First-principles data

Task: estimate the HSE06, with r2SCAN's spin-orbit correction and a shift set by hand result for Ga<sub>3</sub>InN<sub>4</sub> (space group Cm, No. 8) (light: 520, lifetime: 1, gap: HSE06, bands: semilocal, shift: -0.2) (remark: with an input set by hand).
Answer: calculated band-gap energy (E<sub>g</sub>) in the PV cell 2.08 eV
In experiments on In0.25Ga0.75N (alloy, wurtzite, P63mc), the band gap is 2.71 eV (film, spectroscopic ellipsometry).

Task: estimate the r2SCAN+U result for V<sub>2</sub>Mg<sub>3</sub>O<sub>5</sub> (space group C2/m, No. 12).
Answer: shear modulus 124 GPa and tensile modulus 300 GPa

Task: estimate the r2SCAN+rVV10 result for AuCuNiSe (space group I4/mmm, No. 139).
Answer: density 10.45 g/cc, E<sub>compound</sub> − E<sub>competing</sub> phases 158 meV/atom, atomization energy per atom 3.94 eV/atom and density of states at the Fermi level 0.39 per eV per atom

Task: estimate the r²SCAN result for a (120)-oriented surface of NaFeO<sub>2</sub> (sodium ferrite) (space group Fdd2, No. 43).
Answer: surface energy γ 0.7 J m⁻²

Task: estimate the r²SCAN result for V<sub>2</sub>Hf<sub>5</sub>Cr<sub>4</sub>Sc<sub>2</sub>Ba<sub>8</sub>As<sub>2</sub>O<sub>20</sub> (space group P4/mmm, No. 123).
Answer: volume per atom 16 A^3/atom

Task: estimate the r2SCAN+rVV10 result for ZrBr<sub>4</sub> (zirconium(IV) bromide) (space group P2/c, No. 13).
Answer: volume per atom 32 A^3/atom

Q: What does r²SCAN give for ZrTiO2 (space group P-6)?
A: The E<sub>f</sub> is -2.8 eV/atom.

Task: estimate the r2SCAN+U result for Cd3Ni2Mn3O8 (space group C222).
Answer: calculated energy gap 0.3 eV